Simulation summary

According to DFT (PBE), In1 S3 Sc1 in P6₃/mmc, no. 194 has a calculated largest energy gap near the Fermi level of 0.934 eV and a calculated E_gap (HOMO-LUMO) of 0.934 eV.
At the DFT (PBEsol) level, CaN₂ (calcium pernitride) in I4/mmm, no. 139 shows a N(E) within ~0.2 eV of E_F of 0.430 states/eV per atom and an avg. Fermi velocity v_F of 5.652 10⁵ m/s.
At the DFT (PBEsol) level, a neutral indium monovacancy (V(In)) (site 3 of 3) in Ga2 In5 P7 in Cm, no. 8 (calculated in a cell of 28 atoms) (remark: doubtful: the moment doesn't fit the electron count, so bands are partly filled on this k-mesh) shows a calculated E_gap (HOMO-LUMO) of 0.000 eV.
At the DFT (PBEsol) level, an ultrathin sheet of In2 S1 Se1 shows a cell length a of 3.908 Å and a vertical height h between the lowest and highest atoms of 5.246 Å.
According to DFT (PBE), carbon-site boron (B(C)) in Al1 Au1 C2 N4 in C2/m, no. 12 (doped with 16.7% boron) (remark: doubtful) has a total spin magnetic moment of the cell of 0.134 μ_B and a max. atomic spin moment m_s of 0.018 μ_B.
According to HSE06@PBE, an ultrathin sheet of Bi₂S₃ (bismuth trisulfide) in R3̄m, no. 166 (1 layer thick) has a calculated VBM–CBM gap of 1.72 eV. Measurements on bulk Bi2S3 (orthorhombic, Pnma) find a band gap of 1.3 eV.
At the DFT (PBEsol) level, the (11-20) surface of CdHgZn3S5 in R3m (5.9 Å film) shows an IP of 6.01 eV.
According to DFT (PBE), Lu1 O7 Sc1 Si2 in C2, no. 5 has a cell length a of 6.663 Å, a length of lattice vector b of 8.715 Å, a cell parameter along the c axis of 4.740 Å, a volumetric mass density of 4.794 g/cm3, an average nearest-neighbor distance ⟨d_NN⟩ of 1.735 Å and a β (conventional cell) of 102.3 deg.
According to DFT-LDA, As1 Ga1 In5 N5 in Cm, no. 8 has a mean atomic volume of 16.3 Å^3/atom.
At the PBEsol+SOC level, PdSi in P213 shows a N(E) within ~0.4 eV of E_F of 0.380 states/eV per atom.
At the DFT (PBE) level, the (110) facet of CsCl-type ScAg (t_film = 14.4 Å) (remark: doubtful: it includes the strain energy of another functional's geometry) shows a surface energy per unit area of 1.13 J/m^2.
At the r2SCAN meta-GGA level, the (010) surface of SiSn in Cm (4.2 Å film, hydrogen-capped) shows an IP of 5.09 eV.
According to RPBE, a neutral Na vacancy (4-fold site) in Na2SO4 in Cmcm (28-atom cell) has a total spin magnetic moment of the cell of 0.996 μ_B and a max. atomic spin moment m_s of 0.091 μ_B.
According to DFT (PBE), a (010) film of TiAl2 (about 12 Å thick, with Co for the outermost Al) has a calculated VBM–CBM gap of 0.00 eV.
At the DFT (PBE) level, the (100) surface of VNbO4 in Imm2 (4.0 Å film) shows a max. atomic spin moment m_s of 1.583 μ_B.
At the DFT (PBEsol) level, a neutral Si vacancy in CsCl-type SiRu in Pm-3m (32-atom cell, Ru-rich) shows a formation energy of 0.16 eV.
According to MACE-MPA-0 (machine-learned potential), the (001) facet of B1 lanthanum monoantimonide (t_film = 6.5 Å) has a surface energy per unit area of 0.47 J/m^2.
According to DFT-LDA, the (101̄1) facet of hexagonal close-packed cadmium metal (t_film = 11.9 Å) (remark: doubtful: it includes the strain energy of another functional's geometry) has a surface energy per unit area of 0.59 J/m^2. Measurements on Cd (phase not stated) find a mean surface energy of 0.675 J/m² (563 to 573 K).
According to DFT (PBE), the (100) surface of HfTiO4 in Pmma (3.9 Å film) has a conduction band minimum below the vacuum level of 4.12 eV.
At the DFT (PBEsol) level, tin-site gallium (Ga(Sn)) in Ba2 O6 Sn1 Zr1 in P4/mmm, no. 123 (substituted fraction x = 1/4) (remark: doubtful: the moment doesn't fit the electron count, so bands are partly filled on this k-mesh) shows a total spin magnetic moment of the cell of 0.620 μ_B and a max. atomic spin moment m_s of 0.057 μ_B.
According to PET-MAD-S 1.6 (machine-learned potential), Au1 Se2 Tl1 in I4̄m2, no. 119 has an E_form of 0.01 eV per atom.
At the PBE+D3(BJ) level, Se4 Sn1 Ta1 in P3̄m1, no. 164 shows a N(E) within ~0.4 eV of E_F of 0.315 states/eV per atom.
At the DFT (PBE) level, a neutral phosphorus monovacancy (V(P)) in Al4 As3 P1 in Pmm2, no. 25 (vs. pure elements, 32 atoms/cell) shows a formation energy of 4.28 eV.
According to r2SCAN+D3(BJ), an ultrathin sheet of SbBr₃ (antimony(III) bromide) in R3̄, no. 148 (3-layer-thick film) has a calculated VBM–CBM gap of 3.00 eV.